DFT results

* ytterbium hexaboride (YbB6) [Pm-3m]: vdW-DF-cx volume per atom 10 Å³/atom
* rutile titanium dioxide, r2SCAN-optimized structure: r2SCAN with independent particles and r2SCAN's gap optical permittivity ε_opt 7.01 [experiment: electronic permittivity = 7.37 (rutile, weighted mean over directions)]
* tetragonal scheelite bismuth vanadate [I41/a]: r2SCAN+rVV10 enthalpy of formation -2.2 eV atom⁻¹
* spinel zinc thiochromite [Fd-3m]: rev-vdW-DF2 (remark: in its own antiferromagnetic order) net magnetic moment μ 0.0 μB per atom [experiment: saturation moment per atom = 0.8571 μB (single crystal, in a saturating field, 1.5 K, pulsed-field magnetisation)]
* magnesium oxide (MgO): vdW-DF3-opt2 volume per atom 9 Å³/atom [experiment: volume = 9.31 Å³/atom (296 K, diffraction)]
* cubic Laves phase lanthanum dialuminide [Fd-3m]: GGA-PBE enthalpy of formation -0.5 eV atom⁻¹ [experiment: formation enthalpy = -151 kJ/mol (cubic, 298 K)]
* rock-salt lithium hydride: PBE+D3 static εr 13 [experiment: static permittivity = 12.9]
* Th3N4 [R-3m]: HSEsol calculated smallest direct band-gap energy Eg,dir 2.74 eV